{"compound": "orthorhombic Ta2Se5", "space_group": "Pmmn", "method": "PBE+D3(BJ)", "hole mass (harmonic mean over directions) [m_e]": 0.824}
{"compound": "kesterite copper zinc tin selenide", "system": "Pb substituting for Cu (site 1 of 2), sublattice concentration 1/8", "method": "LDA", "calculated widest gap near the Fermi level [eV]": 0.352, "calculated gap between filled and empty levels [eV]": 0.000, "measured": "undoped Cu2ZnSnSe4 (I-4): band gap = 1.0 eV"}
{"compound": "hexagonal Al3MgB8", "space_group": "P6/mmm", "system": "In substituting for Mg, sublattice concentration 1/4", "method": "PET-MAD-S 1.6 (machine-learned potential)", "substitution energy [eV]": 2.87}
{"compound": "CoCu2", "space_group": "C2/m", "system": "(100) surface, 18.4 Å film", "method": "PBE", "work function [eV]": 4.88}